Ge5Si2C3 in Cm, at 12 GPa
functional: r²SCAN
length of lattice vector a: 20.79 Å
unit cell dimension b: 2.783 Å
c-axis length: 4.537 Å
mass density: 5.876 g/cm3
⟨d_NN⟩: 1.985 Å
shortest Ge–neighbor distance in the first coordination shell: 1.887 Å

Hg3Mg2STe4 in Cm, monoclinic
functional: PET-MAD-S 1.6 (machine-learned potential)
lowest zone-center optical phonon frequency (negative if imaginary): 20.78 cm^-1

O2Si in C2221, orthorhombic, -1.5% (100) biaxial strain
functional: Vashishta (force field)
volume per atom: 14.0 Å3/atom
experiment: unstrained O2Si (C2221): volume 15.08 Å³/atom (diffraction)

B5P6Sc in Amm2, orthorhombic
functional: PBE+D3(BJ)
average DOS within approximately ±0.4 eV of the Fermi level: 0.236 states/eV per atom

Li3O4P in I4/mmm, tetragonal
functional: GGA-PBE
reciprocal of the direction-averaged inverse hole effective mass: 1.624 mₑ

Pt2Si in P63/mmc
functional: r²SCAN
formation enthalpy: -0.44 eV/atom
experiment: Pt2Si (I4/mmm): formation enthalpy -213.4 kJ/mol

NbO6PSr2 in P4/mmm, tetragonal
functional: GGA-PBEsol
volume per atom: 12.6 Å3/atom

I2NbP2Sc in Pm, monoclinic
functional: PET-OMAD-S+D3(BJ) (machine-learned potential)
formation enthalpy: -0.76 eV/atom

CaFH in F-43m, cubic
functional: GGA-PBEsol
remark: without LO-TO splitting
highest phonon wavenumber at q = 0 (without LO–TO splitting): 899 cm^-1

wurtzite AsGa in P63mc, hexagonal, at 2 GPa
functional: GGA-PBEsol
reciprocal of the direction-averaged inverse hole effective mass: 0.107 mₑ
experiment: AsGa (zincblende, F-43m) at ambient pressure: hole mass 0.45 m_e

GeO4Sn in C2/m, monoclinic
functional: HSE06@PBE
theoretical electronic band gap: 4.02 eV

SnMoSe4, sheet
functional: GGA-PBE
average DOS within approximately ±0.2 eV of the Fermi level: 0.352 states/eV per atom

Ga3P2Sb in P3m1, trigonal
functional: rSCAN
remark: doubtful: it includes the strain energy of another functional's geometry
formation enthalpy: -0.35 eV/atom

NbO6V2 in P-3m1, trigonal, lattice fixed to that of NbZr2O6
functional: r2SCAN+D3(BJ)-ATM
theoretical electronic band gap: 0.00 eV

BeCo2Ti in Fm-3m, cubic
functional: PET-OMat-S (machine-learned potential)
polycrystalline shear modulus in the Voigt-Reuss-Hill approximation: 101.7 GPa
Hill-averaged Young's modulus: 257.9 GPa
C11: 320.9 GPa
C12: 116.7 GPa
C44: 101.5 GPa
Poisson's ratio (Hill): 0.267

In4SSe2Te, 2D sheet
functional: PBE+D4
remark: doubtful
ionization energy: 5.75 eV